According to DFT (LDA), TiZr2O6 (space group Immm, no. 71) (at 7.5 GPa) has an a-axis lattice constant of 3.486 Å, a lattice parameter b of 4.903 Å, a c-axis length of 10.33 Å, a ρ of 6.139 g/cc, an average nearest-neighbor distance of 2.081 Å and a smallest first-neighbour distance of titanium of 2.055 Å.

At the DFT-PBE level, MgCr4O8 (space group F-43m, no. 216) (spins alternating (001) planes) shows an a-axis lattice constant of 8.288 Å, a ρ of 4.204 g/cc and an average nearest-neighbor distance of 1.944 Å.

At the DFT-PBE level, α-Ga2O3 (space group R-3c, no. 167) (at 1.5 GPa) shows an a-axis lattice constant of 5.044 Å, a c-axis length of 13.57 Å, a ρ of 6.243 g/cc, an average nearest-neighbor distance of 1.946 Å, a smallest first-neighbour distance of gallium of 1.946 Å and a longest Ga–neighbour distance in the first coordination sphere of 2.099 Å. In experiments on Ga2O3 (corundum type, R-3c) at ambient pressure, a = 4.98, c = 13.49 Å. In experiments on Ga2O3 (α, R-3c) at ambient pressure, the density is 6.44 g/cm³ (X-ray density).

At the DFT-PBEsol level, NaCl-type YSe (at 4 GPa) shows an a-axis lattice constant of 5.613 Å, a ρ of 6.307 g/cc, an average nearest-neighbor distance of 2.806 Å, a smallest first-neighbour distance of selenium of 2.806 Å, a longest Se–neighbour distance in the first coordination sphere of 2.806 Å and a ΔV/V0 of -4.113 %. Experiment gives YSe (NaCl type, Fm-3m) at ambient pressure a = 5.711 Å (298 K).

According to DFT (r2SCAN), ordered Zr0.25Ti0.75N (space group Cmmm, no. 65) (+1.6% biaxial strain in the (001) plane) has an a-axis lattice constant of 6.232 Å, a lattice parameter b of 8.810 Å, a c-axis length of 3.041 Å, a ρ of 5.787 g/cc, an average nearest-neighbor distance of 2.159 Å and a smallest first-neighbour distance of titanium of 2.123 Å.

According to DFT (r2SCAN), low clinoenstatite MgSiO3 has an a-axis lattice constant of 9.375 Å, a lattice parameter b of 8.810 Å, a c-axis length of 5.166 Å, a ρ of 3.212 g/cc, an average nearest-neighbor distance of 1.692 Å and a conventional-cell β of 103.3 °. Measurements on it find a = 9.604, b = 8.81, c = 5.175 Å (293 K, powder X-ray diffraction, on the paper's own axes) and a density of 3.19 g/cm³ (clinoenstatite, theoretical density).

At the rev-vdW-DF2 level, Mn3GeO4 (space group Cm, no. 8) (+2% uniaxial strain along [010]) shows an a-axis lattice constant of 4.257 Å, a lattice parameter b of 4.200 Å, a c-axis length of 10.56 Å, a ρ of 5.379 g/cc, an average nearest-neighbor distance of 2.051 Å and a smallest first-neighbour distance of germanium of 1.887 Å.

According to DFT-PBE, Sr2RuTiO6 (space group P4/mmm, no. 123) (-0.8% biaxial strain in the (001) plane) has an a-axis lattice constant of 3.900 Å, a c-axis length of 7.988 Å, a ρ of 5.742 g/cc, an average nearest-neighbor distance of 2.115 Å, a smallest first-neighbour distance of strontium of 2.758 Å and a longest Sr–neighbour distance in the first coordination sphere of 2.818 Å.

According to DFT-PBEsol, Pt3NiAl4 (space group R3) has an a-axis lattice constant of 6.807 Å, a c-axis length of 8.312 Å, a ρ of 11.23 g/cc and an average nearest-neighbor distance of 2.507 Å.

At the DFT-PBEsol level, Ag5PS4Cl2 (space group Amm2, no. 38) (+1% uniaxial strain along [001]) shows an a-axis lattice constant of 7.280 Å, a lattice parameter b of 11.07 Å, a c-axis length of 6.130 Å, a ρ of 5.174 g/cc, an average nearest-neighbor distance of 2.320 Å and a smallest first-neighbour distance of silver of 2.459 Å. Experiment gives Ag5PS4Cl2 (Amm2) a = 7.409, b = 11.143, c = 6.258 Å (diffraction, on the paper's own axes).

According to PBE+D3(BJ), ordered Nb0.5Ta0.5SeTe (space group P-6m2, no. 187) (at 3 GPa) has an a-axis lattice constant of 3.438 Å, a c-axis length of 12.90 Å, a ρ of 8.638 g/cc, an average nearest-neighbor distance of 2.678 Å and an avg. NN distance at the Ta site (6 neighbors) of 2.591 Å.

At the DFT-PBEsol level, ordered SrHf0.5Ti0.5O3 (space group P4/mmm, no. 123) (+1.5% biaxial strain in the (110) plane) shows an a-axis lattice constant of 5.662 Å, a c-axis length of 4.079 Å, a ρ of 6.319 g/cc, an average nearest-neighbor distance of 2.150 Å, a smallest first-neighbour distance of strontium of 2.831 Å and a longest Sr–neighbour distance in the first coordination sphere of 2.874 Å.

At the PBE+D3(BJ) level, beta-H2CdO2 shows an a-axis lattice constant of 3.553 Å, a c-axis length of 4.583 Å, a ρ of 4.853 g/cc, an average nearest-neighbor distance of 1.247 Å, a smallest first-neighbour distance of oxygen of 0.976 Å and a longest O–neighbour distance in the first coordination sphere of 0.976 Å. Measurements on H2CdO2 (P-3m1) find a = 3.49, c = 4.69 Å (C6 type (CdI2)) and a density of 4.79 g/cm³ (hexagonal).

At the DFT-PBE level, α-quartz SiO2 (space group P3221, no. 154) shows an a-axis lattice constant of 5.023 Å, a c-axis length of 5.518 Å, a ρ of 2.482 g/cc, an average nearest-neighbor distance of 1.636 Å, a smallest first-neighbour distance of silicon of 1.636 Å and a longest Si–neighbour distance in the first coordination sphere of 1.639 Å. Experiment gives it a = 4.913 Å (low quartz (α-quartz)) and a density of 2.6 g/cm³ (quartz, 293 K).

According to DFT-PBEsol, ordered In0.5Al0.5P0.5As0.5 (space group R3m, no. 160) has an a-axis lattice constant of 4.074 Å, a c-axis length of 20.09 Å, a ρ of 4.271 g/cc and an average nearest-neighbor distance of 2.472 Å.

At the rev-vdW-DF2 level, Ga3B3N4P2 (space group P3m1, no. 156) (at 4.5 GPa) shows an a-axis lattice constant of 2.784 Å, a c-axis length of 19.73 Å, a ρ of 4.509 g/cc, an average nearest-neighbor distance of 1.873 Å, a smallest first-neighbour distance of nitrogen of 1.607 Å and a longest N–neighbour distance in the first coordination sphere of 1.877 Å.

According to PBE+U, KTbCo2F8 (space group I422, no. 97) has an a-axis lattice constant of 5.787 Å and a c-axis length of 10.53 Å.

At the PBE+D3(BJ) level, WReSe4 (space group P-6m2, no. 187) shows an a-axis lattice constant of 3.257 Å, a c-axis length of 12.72 Å, a ρ of 9.747 g/cc and an average nearest-neighbor distance of 2.529 Å.

At the DFT-PBE level, KNbO3 (space group Pm-3m) (-2.4% uniaxial strain along [111]) shows an a-axis lattice constant of 4.005 Å, a ρ of 4.656 g/cc, an average nearest-neighbor distance of 2.163 Å, a smallest first-neighbour distance of oxygen of 2.002 Å, a longest O–neighbour distance in the first coordination sphere of 2.002 Å and an average transverse strain of 0.669 %. When unstrained KNbO3 (cubic perovskite, Pm-3m) is measured, the density is 4.634 g/cm³ (calculated from crystal structure). When unstrained KNbO3 (cubic, Pm-3m) is measured, a = 4.023 Å.

At the r2SCAN+D3(BJ) level, NbMoS3Se (space group P3m1, no. 156) shows an a-axis lattice constant of 3.282 Å, a c-axis length of 24.72 Å, a ρ of 5.241 g/cc, an average nearest-neighbor distance of 2.456 Å, a smallest first-neighbour distance of sulfur of 2.415 Å and a longest S–neighbour distance in the first coordination sphere of 2.460 Å.

According to PBE+D3(BJ), ordered MoS0.5SeTe0.5 (space group P3m1, no. 156) (at 6 GPa) has an a-axis lattice constant of 3.234 Å, a c-axis length of 12.24 Å, a ρ of 7.629 g/cc, an average nearest-neighbor distance of 2.499 Å, a smallest first-neighbour distance of tellurium of 2.677 Å and a longest Te–neighbour distance in the first coordination sphere of 2.677 Å.

According to DFT-PBE, TaW3 (space group Ama2) (+0.75% uniaxial strain along [001]) has an a-axis lattice constant of 5.123 Å, a lattice parameter b of 7.224 Å, a c-axis length of 7.314 Å, a ρ of 17.97 g/cc, an average nearest-neighbor distance of 2.633 Å and a smallest first-neighbour distance of tungsten of 2.561 Å.

According to DFT-PBE, ScBiO2Te (space group I4mm, no. 107) has an a-axis lattice constant of 3.868 Å, a c-axis length of 12.49 Å, a ρ of 7.346 g/cc and an average nearest-neighbor distance of 2.421 Å.

According to DFT-PBE, Cd2AsCl (space group P3m1, no. 156) (+2% biaxial strain in the (0001) plane) has an a-axis lattice constant of 4.594 Å, a c-axis length of 6.931 Å, a ρ of 4.394 g/cc, an average nearest-neighbor distance of 2.667 Å, a smallest first-neighbour distance of cadmium of 2.571 Å and a longest Cd–neighbour distance in the first coordination sphere of 2.867 Å.

At the DFT-PBE level, MgCdZnS3 (space group P3m1, no. 156) shows an a-axis lattice constant of 4.016 Å, a c-axis length of 9.904 Å, a ρ of 3.580 g/cc and an average nearest-neighbor distance of 2.430 Å.

According to DFT (r2SCAN), HfNbO4 (space group R-3m, no. 166) (+2.4% uniaxial strain along [0001]) has an a-axis lattice constant of 3.495 Å, a c-axis length of 17.90 Å, a ρ of 8.823 g/cc, an average nearest-neighbor distance of 2.157 Å, a smallest first-neighbour distance of hafnium of 2.160 Å and a longest Hf–neighbour distance in the first coordination sphere of 2.231 Å.

At the rev-vdW-DF2 level, MnNiCl2I2 (space group Cm, no. 8) (+2.4% uniaxial strain along [001]) shows an a-axis lattice constant of 12.50 Å, a lattice parameter b of 3.779 Å, a c-axis length of 6.710 Å, a ρ of 4.663 g/cc, an average nearest-neighbor distance of 2.574 Å and a smallest first-neighbour distance of manganese of 2.526 Å.

At the DFT (r2SCAN) level, Sr2Hf2O5Te (space group I422, no. 97) (at 6 GPa) shows an a-axis lattice constant of 5.757 Å, a c-axis length of 9.587 Å, a ρ of 7.734 g/cc, an average nearest-neighbor distance of 2.310 Å, a smallest first-neighbour distance of tellurium of 2.690 Å and a longest Te–neighbour distance in the first coordination sphere of 3.167 Å.

According to DFT (LDA), FeNiB2 (space group Pmn21, no. 31) (-2% biaxial strain in the (001) plane) has an a-axis lattice constant of 2.992 Å, a lattice parameter b of 4.951 Å, a c-axis length of 3.973 Å, a ρ of 7.684 g/cc, an average nearest-neighbor distance of 1.935 Å and a smallest first-neighbour distance of boron of 1.822 Å.

According to DFT-PBE, ordered Sr0.5Ca0.5CoO2 (space group I4/mmm, no. 139) (+0.75% biaxial strain in the (110) plane) has an a-axis lattice constant of 5.430 Å, a c-axis length of 6.892 Å, a ρ of 5.060 g/cc, an average nearest-neighbor distance of 2.079 Å, a smallest first-neighbour distance of calcium of 2.570 Å and a longest Ca–neighbour distance in the first coordination sphere of 2.589 Å.

At the DFT-PBEsol level, MnFeAs (space group P-62m, no. 189) (-2% biaxial strain in the (0001) plane) shows an a-axis lattice constant of 6.081 Å, a c-axis length of 3.469 Å, a ρ of 8.328 g/cc, an average nearest-neighbor distance of 2.373 Å, a smallest first-neighbour distance of arsenic of 2.314 Å and a longest As–neighbour distance in the first coordination sphere of 2.528 Å. Experimentally, unstrained MnFeAs (P-62m) has a = 6.263, c = 3.544 Å (diffraction).

At the DFT (r2SCAN) level, KScPb2O6 (space group Amm2, no. 38) (at 8 GPa) shows an a-axis lattice constant of 8.299 Å, a lattice parameter b of 5.781 Å, a c-axis length of 5.936 Å, a ρ of 6.933 g/cc, an average nearest-neighbor distance of 2.137 Å and a smallest first-neighbour distance of lead of 2.067 Å.